According to r2SCAN meta-GGA, a P-for-Mg substitution in B8 MgTe (1 out of 24) has a calculated widest gap near the Fermi level of 1.560 eV and a calculated gap between filled and empty levels of 0.000 eV. When undoped MgTe (phase not stated) is measured, the band gap is 3.6 eV.
According to DD-r2SCANH, a neutral O vacancy (site 1 of 3) in RbTaP2O8 (C2/m) (supercell of 36 atoms) has a calculated widest gap near the Fermi level of 5.894 eV and a calculated gap between filled and empty levels of 5.894 eV.
At the GW (G0W0 from r2SCAN) level, Ga substituting for B in Ba2BO3Br (P-3m1) (1 in 6) shows a calculated widest gap near the Fermi level of 4.867 eV and a calculated gap between filled and empty levels of 4.867 eV.
According to AM05, Cd substituting for Si in SiN2 (Pa-3) (25% Cd) has a calculated widest gap near the Fermi level of 3.222 eV and a calculated gap between filled and empty levels of 0.000 eV.
At the r2SCAN+D3(BJ)-ATM level, neutral interstitial H in In5AlAs3Sb3 (Pm) (supercell of 24 atoms) shows a calculated widest gap near the Fermi level of 0.359 eV and a calculated gap between filled and empty levels of 0.000 eV.
According to CAM-B3LYP, a neutral Te-on-Ti antisite in TiFeTe (F-43m) (48-atom cell) has a calculated widest gap near the Fermi level of 3.273 eV and a calculated gap between filled and empty levels of 3.273 eV.
At the DFT (PBEsol) level, neutral interstitial O in Cd3Sn3WO12 (R3) (supercell of 38 atoms) shows a calculated widest gap near the Fermi level of 1.548 eV and a calculated gap between filled and empty levels of 1.548 eV.
According to r2SCAN meta-GGA, Cd7ZnSe8 (Cm) has a calculated widest gap near the Fermi level of 1.126 eV and a calculated gap between filled and empty levels of 1.126 eV.
According to HSE06+D3(BJ), Ge substituting for As in Bi4As2Se3 (P-3m1) (1 in 8) has a calculated widest gap near the Fermi level of 0.502 eV and a calculated gap between filled and empty levels of 0.000 eV.
At the mTASK level, P substituting for As (site 1 of 2) in Al5As2Sb3 (Cm) (1 in 6) shows a calculated widest gap near the Fermi level of 2.157 eV and a calculated gap between filled and empty levels of 2.157 eV.
At the HSE06 hybrid DFT level, a neutral Al-on-P antisite (site 2 of 6) in Al2BP3 (Cm) (supercell of 72 atoms) shows a calculated widest gap near the Fermi level of 0.901 eV and a calculated gap between filled and empty levels of 0.901 eV.
According to r2SCANh, AsSBr (P2_1/m) has a calculated widest gap near the Fermi level of 1.890 eV and a calculated gap between filled and empty levels of 1.890 eV. As measured, AsSBr (phase not stated) has a band gap of 2.5 eV (thermal gap from conductivity, conductivity versus temperature).
According to optB88-vdW, MgCd3SSe3 (Cm) has a calculated widest gap near the Fermi level of 1.036 eV and a calculated gap between filled and empty levels of 1.036 eV.
At the HSE06 hybrid DFT level, a Nb-for-vanadium substitution in BaHfV2O8 (P-3m1) (1 out of 6) shows a calculated widest gap near the Fermi level of 4.791 eV and a calculated gap between filled and empty levels of 4.791 eV.
At the SCAN level, a Cl-for-O substitution (site 1 of 2) in Ba2SrO3 (Fddd) (1 out of 12) shows a calculated widest gap near the Fermi level of 2.584 eV and a calculated gap between filled and empty levels of 0.000 eV.
At the r2SCAN+rVV10 level, Ge4Si (I41/amd) shows a calculated widest gap near the Fermi level of 0.576 eV and a calculated gap between filled and empty levels of 0.576 eV. When Ge0.8Si0.2 (alloy, Fd-3m) is measured, the band gap is 0.86 eV (single crystal).
At the DD-r2SCANH level, a Sr-for-Rb substitution in Rb2LiInF6 (Fm-3m) (1 out of 8) (remark: doubtful: the moment doesn't fit the electron count, so bands are partly filled on this k-mesh) shows a calculated widest gap near the Fermi level of 9.082 eV, a calculated gap between filled and empty levels of 0.000 eV, a net spin moment of the cell of 0.750 μB and a largest spin moment on one atom of 0.035 μB.
According to HSE06 hybrid DFT, a F-for-O substitution (site 1 of 3) in CdZn2O3 (Cc) (1 out of 18) has a calculated widest gap near the Fermi level of 1.508 eV and a calculated gap between filled and empty levels of 0.000 eV.
According to r2SCAN meta-GGA, Al substituting for Mg in MgO2 (Pa-3) (1 in 16) has a calculated widest gap near the Fermi level of 3.283 eV and a calculated gap between filled and empty levels of 0.000 eV. Experiment gives MgO2 (Pa-3) an optical gap of 4.41 eV (nanostructure, UV-Vis absorption).
According to SCAN0, a Co-for-Zn substitution in ilmenite-type ZnSnO3 (with 25% cobalt) has a calculated widest gap near the Fermi level of 3.946 eV, a calculated gap between filled and empty levels of 3.946 eV, a net spin moment of the cell of 3 μB and a largest spin moment on one atom of 2.786 μB. Experiment gives undoped ZnSnO3 (R-3) an optical gap of 3.7 eV (at an unstated temperature, by optical absorption).
According to LAK, BaZrO3 (I4/mcm) (remark: doubtful) has a calculated widest gap near the Fermi level of 3.795 eV and a calculated gap between filled and empty levels of 3.795 eV. As measured, BaZrO3 (cubic perovskite, Pm-3m) has a band gap of 5.3 eV.
At the HSE06 hybrid DFT level, BaNbO3 (P6_3/mmc) shows a calculated widest gap near the Fermi level of 1.507 eV and a calculated gap between filled and empty levels of 0.860 eV.
According to HSE06 hybrid DFT, As substituting for Se (site 1 of 4) in Zn3Ga2Se6 (R3) (1 in 18) has a calculated widest gap near the Fermi level of 1.920 eV and a calculated gap between filled and empty levels of 0.000 eV.
According to r2SCAN meta-GGA, Rb2CaMgSb2 (P-4m2) has a calculated widest gap near the Fermi level of 1.650 eV and a calculated gap between filled and empty levels of 1.650 eV.